{"compound": "tetra-auricupride (CuAu)", "method": "DFT-PBE", "lattice parameter along the a axis [Å]": 2.891, "lattice parameter c [Å]": 3.631, "experiment": "a = 2.8, c = 3.67 Å (X-ray diffraction)"}
{"compound": "Ge3Si2C3", "space_group": "#156", "method": "DFT-PBEsol", "density of electronic states g(E) within roughly 0.2 eV on either side of the Fermi level [states/eV per atom]": 0.203}
{"compound": "MoNbSe3Te", "space_group": "#156", "method": "r2SCAN+D3(BJ)", "lattice parameter along the a axis [Å]": 3.430, "lattice parameter c [Å]": 13.22}
{"compound": "AgAl", "space_group": "R-3m", "system": "(11-20) surface, 5.9 Å film", "method": "PET-MAD-S 1.6 (machine-learned potential)", "γ_surf [J m⁻²]": 1.03}
{"compound": "Ti4C3N", "space_group": "#221", "system": "Cl_C, 1-in-12 replacement", "method": "DFT (LDA)", "density of electronic states g(E) within roughly 0.4 eV on either side of the Fermi level [states/eV per atom]": 0.279}
{"compound": "(11-20) NiCo surface", "space_group": "#166", "system": "film 6.1 angstroms in thickness", "method": "DFT (LDA)", "remark": "doubtful", "spin polarization around the Fermi energy [%]": -75.08}
{"compound": "Ga2Al3InN6", "space_group": "#6", "method": "DFT-PBE", "remark": "doubtful", "reciprocal of the direction-averaged inverse hole effective mass [m_e]": 0.597}
{"compound": "PbSnSi2Ge4", "space_group": "#8", "method": "DFT (r2SCAN)", "shear modulus (VRH average) [GPa]": 42.54, "Hill-averaged Young's modulus [GPa]": 104.0, "ω_max(Γ) of the simulation cell [1/cm]": 386.0, "Poisson's ratio from the Hill-averaged bulk and shear moduli": 0.222, "longitudinal wave velocity of the polycrystalline aggregate [km s⁻¹]": 4.644, "transverse wave speed cT in a polycrystalline solid [km s⁻¹]": 2.777}
{"compound": "(111) cubic TiH2 surface", "system": "film 23.0 angstroms in thickness", "method": "DFT-PBE", "distance between the top and bottom atomic planes of the slab [Å]": 22.17, "min. internuclear distance [Å]": 1.893}
{"compound": "(0001) Hf3Sb surface", "space_group": "#194", "system": "film 5.2 angstroms in thickness", "method": "DFT (LDA)", "work function Φ [eV]": 4.31}
{"compound": "Sn2GeSiO8", "space_group": "Cmmm", "system": "neutral Sn vacancy, 24-atom cell", "method": "DFT-PBEsol", "average outward relaxation of the first-neighbor shell around the defect [Å]": 0.046, "greatest distance moved by any host atom [Å]": 0.198}
{"compound": "Al2SrS4", "space_group": "#66", "method": "PET-OMat-S+D3(BJ) (machine-learned potential)", "formation energy from the elements [eV atom⁻¹]": -1.58}
{"compound": "PdNiGe", "space_group": "P4/nmm", "system": "(001) surface, 18.9 Å film", "method": "DFT-PBE", "calculated electronic band gap [eV]": 0.00}
{"compound": "ZrCaO3", "space_group": "#140", "method": "DFT (r2SCAN)", "me* [m_e]": 0.84}
{"compound": "ordered Cs0.5Rb0.5I", "system": "(11-20)-oriented film, slab thickness ca. 11 Å, Miller indices {110} in the underlying cubic lattice, Tl substitution at the outermost Rb positions", "method": "DFT-PBE", "electron affinity [eV]": 1.86}
{"compound": "(11-20) Mg2AsI surface", "space_group": "#160", "system": "film 8.8 angstroms in thickness", "method": "HSE06@PBE", "electron affinity [eV]": 3.47}